Calculated properties

* FrBrCl (C2/m, no. 12), at 1 GPa: DFT-PBEsol softest optical mode frequency at q = 0 (negative if unstable) 18.56 1/cm, ⟨ε∞⟩ 3.662, direction-averaged n(0) 1.914
* NbNiAl2 (Pmmn, no. 59): r²SCAN+rVV10 DOS within ~0.2 eV of EF 0.542 states/eV per atom
* CsRbLi4Br6 (C2/m): DFT (r2SCAN) orientationally averaged effective hole mass (harmonic average) 0.991 m0
* Cu2AlBS4 (I-4, no. 82): hybrid DFT (HSE06) softest optical mode frequency at q = 0 (negative if unstable) 85.92 1/cm
* NaIrS2 (R3m, no. 160): DFT-PBEsol C13 44.21 GPa, C33 91.15 GPa, C44 12.12 GPa, Poisson's ratio (Hill) 0.337, polycrystalline P-wave velocity 4.221 km/s, transverse acoustic velocity vT in polycrystalline form 2.094 km/s
* Cs2AuAs (Cmcm, no. 63): PET-OMAD-S+D3(BJ) (machine-learned potential) (remark: doubtful: it relaxed to a cell whose proportions differ from the given one's by over 8%) softest optical mode frequency at q = 0 (negative if unstable) 38.10 1/cm
* CsGaAsH (P3m1, no. 156): DFT-PBEsol formation energy per atom -0.38 eV/atom
* PtAl6 (C2/m, no. 12): DFT (r2SCAN) mean distance d_avg of the 12 nearest atoms from the Pt site 2.762 Å
* RbLiGa2S4 (I-4, no. 82): PET-OMAD-S (machine-learned potential) mean atomic volume 23.3 Å3/atom
* Mg2ZnHg3Se3Te3 (Cm, no. 8): hybrid DFT (HSE06) theoretical lowest direct band-gap energy E_dir 0.841 eV
* ScRhPtSn (I-4m2, no. 119): r²SCAN+rVV10 mean atomic volume 16.8 Å3/atom
* Pt3Cu2 (P-3m1, no. 164): SevenNet-l3i5 (machine-learned potential) C44 54.62 GPa, Poisson's ratio (Hill) 0.350, polycrystalline P-wave velocity 4.093 km/s, transverse acoustic velocity vT in polycrystalline form 1.967 km/s, ΘD (elastic) 270.9 K
* Ba2N2I (C2/c, no. 15), on the lattice of Ba2N2Br: DFT (r2SCAN) softest optical mode frequency at q = 0 (negative if unstable) 63.02 1/cm
* t-HfO2: PET-OMAD-S (machine-learned potential) mean atomic volume 10.9 Å3/atom [experiment: HfO2 (P21/c): volume = 11.53 Å³/atom (diffraction)]
* Sc2Co3Ga (R-3m, no. 166), -1% uniaxial strain along [1-100]: PET-OMat-S (machine-learned potential) softest optical mode frequency at q = 0 (negative if unstable) 102.3 1/cm
* wurtz-stannite Ag2CdSiS4, +2.4% biaxial strain in the (010) plane: r²SCAN+D3(BJ)+SOC ΔE vs. the undeformed cell 5.503 meV atom⁻¹, average in-plane stress (tensile positive) 1.741 GPa
* MgScPdIn (F-43m): rSCAN formation energy per atom -0.60 eV/atom
* Ni5Ag3 (Cmmm, no. 65), on the lattice of Pd5Ag3: WC net magnetization 0.35 μ_B/atom
* HfZrS3Se (Pm, no. 6), +2% uniaxial strain along [001]: rVV10 ΔE vs. the undeformed cell 3.406 meV atom⁻¹, uniaxial stress (tension positive) 2.291 GPa
* AuCu4Pd (F-43m, no. 216): r²SCAN+SOC mean atomic volume 13.0 Å3/atom
* CaZrF6 (Fm-3m, no. 225), on the lattice of CaTiF6: DD-r²SCANH theoretical lowest direct band-gap energy E_dir 13.79 eV
* rutile VO2 (P42/mnm, no. 136), +1.5% biaxial strain in the (110) plane: DFT (LDA) DOS within ~0.2 eV of EF 0.648 states/eV per atom, spin polarization near EF 69.24 %, highest spin magnetic moment among all atomic sites 0.891 μ_B
* CuAu-type AgInS2: AM05 theoretical lowest direct band-gap energy E_dir 0.250 eV [experiment: AgInS2 (chalcopyrite, I-42d): band gap = 1.9 eV (direct, at unspecified low temperature, electroreflectance)]
* SrSbAs (Cmcm): DFT (r2SCAN) (remark: doubtful) DOS within ~0.2 eV of EF 0.265 states/eV per atom